We ran PET-MAD-S 1.6 (machine-learned potential) on B1 AlN and found that its heat of formation is -1.49 eV/atom. Experiment gives AlN (P63mc) a formation enthalpy of -318 kJ/mol (298.15 K).
We ran DFT (LDA) on HfZrSe2Te2 [P-3m1, No. 164] (remark: doubtful: it includes the strain energy of another functional's geometry) and found that its heat of formation is -1.07 eV/atom.
We ran DFT-PBE on TmCr4Sb2 [P42nm, No. 102] and found that its heat of formation is 0.00 eV/atom.
When GaSr2VO6 [P4/mmm, No. 123] is calculated with TPSS (remark: doubtful: it includes the strain energy of another functional's geometry), the heat of formation is -2.57 eV/atom.
When Cu2ZnGeTe4 [I-42m, No. 121] is calculated with PET-OMat-S (machine-learned potential), the heat of formation is -0.19 eV/atom.
When Ga2BC2 [I4/mmm, No. 139] is calculated with DFT (r2SCAN), the heat of formation is 0.65 eV/atom.
We ran MS2 on GePbC2 [R3m] (remark: doubtful: it includes the strain energy of another functional's geometry) and found that its heat of formation is 1.05 eV/atom.
When Hf2TaNbC4 [C2/m] is calculated with BLYP (remark: doubtful: it includes the strain energy of another functional's geometry), the heat of formation is -0.91 eV/atom.
We ran DFT (LDA) on Al2SeS [P-3m1, No. 164] (remark: doubtful: it includes the strain energy of another functional's geometry) and found that its heat of formation is -0.81 eV/atom.
We ran DFT-PBE on CaH4As2O8 [P-1, No. 2] and found that its heat of formation is -1.45 eV/atom.
When Mn2AsBr [P3m1, No. 156] is calculated with PET-OMat-S (machine-learned potential) (remark: doubtful: it includes the strain energy of another functional's geometry), the heat of formation is -0.02 eV/atom.
We ran MS2 on AgCrSeTe [R3m, No. 160] (remark: doubtful: it includes the strain energy of another functional's geometry) and found that its heat of formation is -0.32 eV/atom.
When K5NaS3 [P-62m, No. 189] is calculated with DFT (r2SCAN), the heat of formation is -1.08 eV/atom.
When Ti2Ta2NbNi5 [P4/mmm] is calculated with DFT-PBE (remark: doubtful: it includes the strain energy of another functional's geometry), the heat of formation is -0.21 eV/atom.
When WRuCo6 [P-6m2, No. 187] is calculated with MACE-MPA-0 (machine-learned potential), the heat of formation is 0.04 eV/atom.
When SnSi2O6 [C2, No. 5] is calculated with DFT-PBEsol, the heat of formation is -2.33 eV/atom.
We ran DFT (r2SCAN) on CsPbCl3 [Amm2] (remark: doubtful: it includes the strain energy of another functional's geometry) and found that its heat of formation is -1.78 eV/atom.
When Sn5GeSi10 [P2, No. 3] is calculated with DFT (LDA) (remark: doubtful: it includes the strain energy of another functional's geometry), the heat of formation is 0.12 eV/atom.
When a sheet of Mo2SSe3 is calculated with DFT (LDA), the heat of formation is -0.78 eV/atom.
We ran TPSS on HfTa2N3 [P-3m1, No. 164] (remark: doubtful: it includes the strain energy of another functional's geometry) and found that its heat of formation is -1.22 eV/atom.
When gamma-Si3N4 [Fd-3m, No. 227] is calculated with DFT-PBEsol, the heat of formation is -1.18 eV/atom. As measured, it has a formation enthalpy of -776 kJ/mol, or -1.149 eV/atom (powder, oxide melt drop solution calorimetry).
We ran DFT-PBE on YSc3Al2N6 [P3m1] (P3m1 order with 8% unlike pairs) and found that its heat of formation is -1.54 eV/atom.
When YSc2GaN4 [P4mm] is calculated with DFT-PBE, the heat of formation is -1.29 eV/atom.
We ran DFT (r2SCAN) on 33R-SiC [R3m] and found that its heat of formation is -0.36 eV/atom. Measurements on SiC (3C, F-43m) find a formation enthalpy of -66.9 kJ/mol (300 K).
We ran rev-vdW-DF2 on Mo2S3Te [P-3m1, No. 164] (P3m1 order with 5% unlike pairs) and found that its heat of formation is -0.79 eV/atom.
When AlBN2 [P-6m2, No. 187] is calculated with PET-MAD-S 1.6 (machine-learned potential) (remark: doubtful: it includes the strain energy of another functional's geometry), the heat of formation is -0.55 eV/atom.
When Li2BiNbO6 [Amm2, No. 38] is calculated with DFT-PBEsol, the heat of formation is -1.75 eV/atom.
We ran DFT (r2SCAN) on GdTlSeTe [R3m, No. 160] (remark: doubtful: it includes the strain energy of another functional's geometry) and found that its heat of formation is -1.40 eV/atom.
We ran DFT-PBE on Cr4Ag5In [P4/mmm, No. 123] and found that its heat of formation is 0.39 eV/atom.
When Cd3BiNAs2 [P-6m2, No. 187] is calculated with DFT (r2SCAN), the heat of formation is 0.24 eV/atom.
We ran DFT-PBEsol on BaCaSn2O6 [P4/mmm, No. 123] and found that its heat of formation is -2.23 eV/atom.
We ran PBE+D3 on SnSeClI [Cm, No. 8] (remark: doubtful: it includes the strain energy of another functional's geometry) and found that its heat of formation is -0.41 eV/atom.